Simulation summary

CaIn5O8 [F-43m] by MACE-MPA-0 (machine-learned potential) (remark: without LO-TO splitting) → ω_max(Γ) 548 cm^-1
Cu7 Fe1 [No. 225] by MACE-MPA-0 (machine-learned potential) → lowest optical phonon frequency at Γ (imaginary shown as negative) 100.7 cm^-1
Fe1 Pb1 Ti1 [No. 194] by optB88-vdW (remark: not the ground state; doubtful) → largest local magnetic moment (spin contribution) 1.460 μ_B
LaSn2BiO6 [R-3], +1.5% uniaxial strain along [11-20] by PET-OMAD-S (machine-learned potential) → cell volume per atom 16.2 Å³/atom
inverse perovskite Sr3GeO [No. 62], +1.2% uniaxial strain along [010] by r²SCAN → maximum distance from Sr to its first-shell neighbors 2.598 Å, mean transverse strain ε_trans -0.249 %
Ti3Pd4 [I4/mmm] by vdW-DF-cx → cell volume per atom 15.2 Å³/atom
Pd2 Pt1 Yb1 [No. 123], -1.6% biaxial strain in the (001) plane by HSE06 → cell volume per atom 17.1 Å³/atom
Mn1 Pd2 Sc1 [No. 123] by MACE-MPA-0 (machine-learned potential) → elastic stiffness coefficient c44 69.84 GPa, Poisson's ratio νH in the Hill approximation 0.354, longitudinal wave velocity of the polycrystalline aggregate 4.676 km/s, transverse elastic wave velocity in the polycrystal 2.225 km/s, elastic Debye temperature θD 294.4 K
ordered Ru3Al2Si0.5Ge0.5 [No. 12], +0.5% uniaxial strain along [100] by WC → density of states within about 0.4 eV of the Fermi energy 0.571 states/eV per atom
Au3 Cu3 Pt2 [No. 10] by MACE-MPA-0 (machine-learned potential) → cell volume per atom 15.4 Å³/atom
Mo2IrCu2Pt3 [Pmm2] by vdW-DF-C09 → density of states within about 0.2 eV of the Fermi energy 0.887 states/eV per atom
Bi1 Cl3 [No. 59] by mBJ → median optical transition energy 6.359 eV
As3 Cs1 Mg2 Zn2 [No. 47] by r²SCAN → average electron effective mass 0.17 m_e
CdSnBi2 [Fm-3m], at 3 GPa by LDA → cell volume per atom 25.7 Å³/atom
NbAu7 [Fm-3m] by PBEsol (remark: doubtful: the cells may be in different spin or electronic states, so their differences needn't come from the stated change) → compression modulus 178 GPa
As2 Ni1 Sr1 V1 [No. 119] by PBEsol+SOC → total magnetic moment per atom 0.20 μ_B/atom
In1 Y1 Zn1 [No. 189] by HSE06 → density of states within about 0.2 eV of the Fermi energy 0.254 states/eV per atom
Cd1 Mo3 [No. 223] by HSE06 → cell volume per atom 16.1 Å³/atom
Ag1 Au5 Hf4 Pd2 [No. 107], I4mm order with 40% unlike pairs by MGGAC → density of states within about 0.4 eV of the Fermi energy 0.336 states/eV per atom
Cs1 O4 Rb1 Re1 [No. 82] by LDA (remark: doubtful: the gap is so narrow that the bands may be inverted) → harmonic mean of the directional hole effective masses 6.329 m_e
trirutile-type MgTa2O6, -3% biaxial strain in the (001) plane by DSH → theoretical minimum direct energy gap 5.661 eV; vs observed: MgTa2O6 (P42/mnm): optical gap 4.28 eV (at an unstated temperature, from the absorption edge in transmission, on a single crystal)
K2Ag2TiS4 [C2] by OFR2 (remark: doubtful: it includes the strain energy of another functional's geometry) → relative energy vs. the C222 ordering with 100% heteroatomic pairs 113.0 meV atom⁻¹
As4 Ga4 Hg1 Se1 [No. 160] by r²SCAN → theoretical energy band gap 0.48 eV
Be3 Hg1 S4 [No. 215], on the lattice of Be3HgSe4 by HLE17 → harmonic mean of the directional hole effective masses 0.568 m_e
Ag2 Au7 [No. 162] by PBEsol → density of states within about 0.2 eV of the Fermi energy 0.247 states/eV per atom
Hf1 N1 [No. 194], -0.75% uniaxial strain along [0001] by r²SCAN → a-axis length 3.148 Å, c 5.386 Å, calculated density 13.83 g/cm^3, mean nearest-neighbour distance 2.262 Å, shortest Hf–X distance (X in the first shell) 2.262 Å, maximum distance from Hf to its first-shell neighbors 2.262 Å; vs observed: unstrained Hf1 N1 (cubic, Fm-3m): density 13.9 g/cm³
Mn2 Pd1 Ta3 [No. 123] by LDA → density of states within about 0.2 eV of the Fermi energy 0.492 states/eV per atom
Sn4BiAs2 [P1] by BEEF-vdW (remark: doubtful: it includes the strain energy of another functional's geometry) → ΔEf 0.05 eV per atom
As2 Cd1 Si1 [No. 38] by r²SCAN → cell volume per atom 24.8 Å³/atom
Ba2 Bi2 O5 [No. 14] by HSE06 → theoretical minimum direct energy gap 3.015 eV
Pt3 S2 Se2 Te2, two-dimensional structure, +1% biaxial strain in its plane by optB86b-vdW → theoretical minimum direct energy gap 0.945 eV
Au3 Pd1 Sn6 [No. 156] by r²SCAN+rVV10 → theoretical energy band gap 0.00 eV